How well do first-principles methods describe ThB2O5 (C2/c)?

Volume. Calculations give 12.71 Å³/atom with r2SCAN meta-GGA and 12.58 Å³/atom with r2SCAN0. Experiment gives 12.59 Å³/atom (diffraction).